## Zr2VAl3 (No. 166)
HSE12s results
total magnetic moment per atom: 0.31 μB per atom

## Cd3WN4 (I-42m)
HSE06 hybrid DFT results
CBM effective mass: 0.69 m0

## Pb2Si3C3 (No. 6)
DFT-LDA results
atomic volume: 15.3 Å^3/atom

## Na2Li2SnO4 (No. 12)
revTPSS results
remark: doubtful
harmonic average of the effective mass of holes over crystal directions: 1.621 m0

## Sr5Sb2OTe (No. 123)
SevenNet-0 (machine-learned potential) results
atomic volume: 32.9 Å^3/atom

## GaRh3 (No. 139)
HSE06 hybrid DFT results
calculated band gap E_g: 0.00 eV

## ZrMoN2 (No. 38)
PET-OMat-S (machine-learned potential) results
bulk modulus: 274 GPa

## Ag (Fm-3m), +3% biaxial strain in the (111) plane, other dimensions held
LAK results
density of states within about 0.2 eV of the Fermi energy: 0.281 states/eV per atom
average Fermi velocity: 14.42 10⁵ m/s
unscreened plasma energy averaged over polarisation directions: 8.762 eV
intraband plasma frequency ω_p (E ∥ ab): 8.746 eV
intraband plasma energy for polarisation parallel to the c axis: 8.794 eV
⟨ρλ⟩ (orientational average): 9.443 10⁻¹⁶ Ω m²
experiment: unstrained Ag (Fm-3m): plasma energy 9.2 eV (Drude plasma energy), plasma energy 9.01 eV (Drude fit by eye to infrared optical constants)

## MgCd2Hg2Te5 (R3m)
r²SCAN+SOC results
atomic volume: 34.9 Å^3/atom

## ZnZr2N (No. 166)
DFT-LDA results
density of states within about 0.2 eV of the Fermi energy: 0.586 states/eV per atom
average Fermi velocity: 3.413 10⁵ m/s

## Sr2Fe2MnCoSi4 (No. 21)
DFT (PBEsol) results
total magnetic moment per atom: 0.18 μB per atom

## GaAl4Sb5 (I-4m2)
DFT (PBEsol) results
remark: doubtful
ε_s: 14.3

## pyrochlore Lu2V2O7, ε_[110] = +1.2%, uniaxial
HSE06 hybrid DFT results
remark: doubtful
calculated band gap E_g: 2.04 eV

## Zr3AgZn2 (No. 123), +0.8% (001) biaxial strain
DFT (PBEsol) results
min. optical phonon freq. at Γ (imag. as negative): 80.91 cm^-1

## Ag2GaAlSe4 (No. 82)
TPSS results
remark: doubtful: it includes the strain energy of another functional's geometry
ΔH_f: -0.50 eV per atom

## BNbO4 (F-43m)
WC results
atomic volume: 18.5 Å^3/atom
experiment: BNbO4 (I41/amd): volume 8.81 Å³/atom (diffraction)

## half-Heusler LiZnP, external pressure of 3 GPa
DFT (PBEsol) results
atomic volume: 14.6 Å^3/atom
experiment: LiZnP (F-43m) at ambient pressure: volume 16.08 Å³/atom (diffraction)

## Ba2AlTaO6 (No. 225)
r²SCAN+D3(BJ)-ATM results
atomic volume: 12.6 Å^3/atom

## MgAs2O6 (No. 12)
DFT (PBEsol) results
ΔH_f: -1.52 eV per atom

## MgMo2Si2 (P4/mbm)
BLYP results
atomic volume: 15.3 Å^3/atom

## L12 TiPt3 (Pm-3m)
DFT-LDA results
remark: without LO-TO splitting
highest optical phonon frequency at Γ: 184 cm^-1

## tetragonal SrC2 (I4/mmm), -0.5% biaxial strain in the (100) plane
r2SCAN meta-GGA results
calculated band gap E_g: 1.99 eV

## NbTiCN (No. 160)
r2SCAN meta-GGA results
density: 6.639 g/cm3
⟨d_NN⟩: 2.160 Å
cell length a: 3.083 Å
unit-cell parameter c: 15.21 Å
⟨d⟩ from the Ti site to its 6 NNs: 2.160 Å

## Zn2CdHgS3Se (No. 6), +1.2% (001) biaxial strain
Stillinger-Weber (force field) results
atomic volume: 23.4 Å^3/atom

## stannite Cu2ZnSiTe4 (I-42m), -2.4% biaxial strain in the (100) plane
r2SCAN meta-GGA results
calculated lowest direct bandgap: 0.525 eV
experiment: unstrained Cu2ZnSiTe4 (stannite, I-42m): band gap 1.47 eV (300 K, direct)

## Sb2S2Se (R-3m), -0.75% biaxial strain in the (0001) plane
HSE06+D3 results
min. optical phonon freq. at Γ (imag. as negative): 55.76 cm^-1

## AuCu4 (No. 87)
EAM (force field) results
remark: without LO-TO splitting
highest optical phonon frequency at Γ: 221 cm^-1

## AlBNP (No. 156)
DFT-LDA results
atomic volume: 11.2 Å^3/atom

## MgHf2Au3 (No. 123)
r2SCAN meta-GGA results
ΔH_f: -0.50 eV per atom

## Y2Co2RhSi (No. 12)
DFT (PBEsol) results
ΔH_f: -0.64 eV per atom

## Y6InGa2P3 (No. 12)
DFT (PBEsol) results
avg. distance from In to its 6 NNs: 3.107 Å
avg. distance from Ga to its 6 NNs: 3.060 Å

## Cd3Mg2S4Se (No. 160)
mBJ results
harmonic average of the effective mass of holes over crystal directions: 0.614 m0